First-principles data

[DFT (PBE)] trigonal S (P3_121), substitutional Sb, substituted fraction x = 1/27: calculated maximum bandgap in the neighbourhood of the Fermi energy = 0.906 eV, calculated energy separation between the highest filled and lowest empty states = 0.712 eV; vs experiment: undoped S (native sulfur, Fddd): band gap = 2.6 eV (approximate)
[vdW-DF-cx] orthorhombic Ta2O5 (Cmmm), P-on-O substitution (site 1 of 3), doped with 20% phosphorus: calculated maximum bandgap in the neighbourhood of the Fermi energy = 0.397 eV, calculated energy separation between the highest filled and lowest empty states = 0.000 eV; vs experiment: undoped Ta2O5 (phase not stated): band gap = 3.85 eV (crystalline)
[r2SCAN meta-GGA] SnSi5C6 (P31m): unit cell dimension a = 5.462 Å, cell length c = 5.171 Å
[DFT (PBE)] rhombohedral AlCo(10-10) surface (R-3m), 4.6-Å-thick slab (remark: doubtful: it includes the strain energy of another functional's geometry): surface energy σ = 1.73 J/m^2
[DFT (PBEsol)] InGaAl2O6 (Cm): cell volume per atom = 10.8 A^3/atom
[PET-OMat-S (machine-learned potential)] InGa2PAs2 (P3m1), Cd substituting for Ga (next to 1 As and 3 P), 1 in 8: energy of substitution = 0.57 eV
[DFT (PBEsol)] SrZrO3 (Pnma), Pb substituting for Sr, 1 in 8: unit cell dimension a = 5.816 Å, length of lattice vector b = 8.170 Å, cell length c = 5.765 Å, average distance from the dopant site to its 8 nearest neighbors = 2.755 Å, atomic volume change ΔΩ/Ω0 = 0.219 %
[DFT (PBE)] monoclinic ordered Mg0.25Cd0.75O (Cm): minimum interatomic distance = 2.003 Å
[HSE06@PBE] low cristobalite (SiO2), (001) surface plane, 5.3-Å-thick slab: calculated bandgap energy = 5.14 eV; vs experiment: bulk SiO2 (phase not stated): band gap = 9.0 eV (300 K)
[r²SCAN+rVV10] tetragonal Sc2BC2 (I4/mmm): density of electronic states g(E) within roughly 0.4 eV on either side of the Fermi level = 0.343 states/eV per atom
[HSE06@PBE] skippenite (Bi2Se2Te) (R-3m), two-dimensional crystal, 3L: calculated bandgap energy = 1.07 eV; vs experiment: bulk Bi2Se2Te (alloy, R-3m): band gap = 0.25 eV (ARPES at 10-80 K)
[DFT (PBEsol)] tetragonal CuIr2(101) surface (I4/mcm), 3.5-Å-thick slab: work function φ = 4.82 eV